At the DFT-PBEsol level, SnSiO4 [P21] ((010) in-plane biaxial strain of +0.5%) shows a longest Sn–neighbour distance in the first coordination sphere of 2.178 Å and an out-of-plane strain normal to (010) of -0.129 %. At the optB88-vdW level, HfSn3O8 [I-42m] (external pressure of 7.5 GPa) shows an electron band mass of 0.25 m0. According to DFT-PBEsol, ThRu2Si2 [I4/mmm] has a DOS within ~0.2 eV of EF of 0.494 states/eV per atom, a modulus of rigidity (Hill average) of 92.71 GPa, an aggregate Young's modulus Y (VRH) of 237.5 GPa, an elastic stiffness coefficient c11 of 292.7 GPa, an elastic stiffness coefficient c12 of 161.5 GPa and an elastic stiffness coefficient c13 of 112.8 GPa. At the DFT-PBEsol level, Rb3La2P3 [R-3m] shows a crystallographic density Dx of 2.995 g/cm^3, a mean nearest-neighbor separation of 3.057 Å, a unit-cell parameter a of 9.025 Å, a cell length c of 14.79 Å and a ⟨dNN⟩ (La site, 3-fold coordination) of 2.739 Å. At the DFT (LDA) level, Hf2CP [R-3m] shows a crystallographic density Dx of 11.48 g/cm^3, a mean nearest-neighbor separation of 2.377 Å, a unit-cell parameter a of 3.383 Å, a cell length c of 17.51 Å and a ⟨dNN⟩ (P site, 6-fold coordination) of 2.580 Å. According to DFT-r2SCAN, hexagonal ReB2 [P63/mmc] (external pressure of 2 GPa) has a unit-cell parameter a of 2.901 Å, a cell length c of 7.462 Å, a crystallographic density Dx of 12.69 g/cm^3, a mean nearest-neighbor separation of 1.955 Å, a shortest Re nearest-neighbour distance of 2.223 Å and a longest Re–neighbour distance in the first coordination sphere of 2.254 Å. In the lab, ReB2 (P63/mmc) at ambient pressure shows a density of 12.669 g/cm³ (X-ray). In the lab, ReB2 (hexagonal ReB2, P63/mmc) at ambient pressure shows a = 2.899 Å (synchrotron powder XRD). At the revPBE level, ZrWTe4 [P2/m] shows a DOS within ~0.2 eV of EF of 0.650 states/eV per atom. According to DFT (LDA), AlB7N6P2 [Pm] has a calculated E_gap of 0.00 eV. According to PET-MAD-S 1.6 (machine-learned potential), LaAlO3 [I4/mcm] (+1.5% axial strain in the [001] direction) has an E_strain of 1.816 meV/atom and a uniaxial stress (tension positive) of 3.472 GPa. At the DFT-PBEsol level, cubic perovskite BaZrO3 ((111) in-plane biaxial strain of +1%) shows an average volume per atom of 14.8 Å3/atom. When unstrained BaZrO3 (Pm-3m) is measured, the volume is 14.73 Å³/atom (diffraction). According to DFT-PBE, antiperovskite Ni3ZnC has a DOS within ~0.2 eV of EF of 0.836 states/eV per atom. According to DFT-PBE, Co3NiTe4 [P2/m] (with the lattice vectors of Co3PdTe4) has a magnetic moment of 0.19 μ_B/atom. At the PET-OMat-S (machine-learned potential) level, thortveitite-type In2Ge2O7 [C2/m] (-1% uniaxial strain along [010]) shows an average volume per atom of 13.4 Å3/atom. In experiments on unstrained In2Ge2O7 (C2/m), the volume is 12.54 Å³/atom (diffraction). According to DFT (LDA), tetragonal TlTcO4 has an electron band mass of 0.83 m0. At the MACE-MPA-0 (machine-learned potential) level, TaNb3P4 [Pmm2] (+1.2% biaxial strain in the (010) plane) shows an average volume per atom of 15.8 Å3/atom. At the DFT-r2SCAN level, a two-dimensional (2D) nanosheet of MoReSe4 (with the lattice vectors of MoReS4) shows a vacuum work function of 4.36 eV. At the DFT-PBEsol level, wurtzite HgS [P63mc] (initial structure: wurtzite) shows a bulk modulus K of 60 GPa. As measured, HgS (α (cinnabar), P3121) has a bulk modulus of 19.4 GPa (298 K). According to DFT-PBE, w-BN ((10-10) in-plane biaxial strain of -1%) (remark: without LO-TO splitting) has a highest optical phonon frequency at Γ of 1127 cm^-1. In the lab, unstrained BN (hexagonal, AA' stacking, P63/mmc) shows a highest zone-centre phonon of 1367 cm⁻¹ (infrared spectroscopy). According to DFT (LDA), BeMg3Hg3S7 [R3m] ((0001) in-plane biaxial strain of +0.5%) has a unit-cell parameter a of 3.965 Å, a cell length c of 68.22 Å, a crystallographic density Dx of 4.870 g/cm^3, a mean nearest-neighbor separation of 2.377 Å, a shortest S nearest-neighbour distance of 2.055 Å and a longest S–neighbour distance in the first coordination sphere of 2.508 Å. At the DFT-PBEsol level, Mg4SnSiO8 [P3m1] (+1.5% uniaxial deformation along [0001], cell otherwise fixed) (remark: without LO-TO splitting) shows a highest optical phonon frequency at Γ of 871 cm^-1. According to DFT (LDA), CdFeF4 [P4/mmm] has an average volume per atom of 11.2 Å3/atom. According to DFT-PBE, cubic PbTiO3 [Pm-3m] (relaxed from Pmmm) has a calculated direct band gap of 1.646 eV. At the DFT-PBEsol level, GeSi7C7Sn [P3m1] (+0.5% axial strain in the [0001] direction) shows an average volume per atom of 12.0 Å3/atom. According to DFT-PBE, H2HfMoO6 [R-3] has a reciprocal of the direction-averaged inverse hole effective mass of 0.705 m0.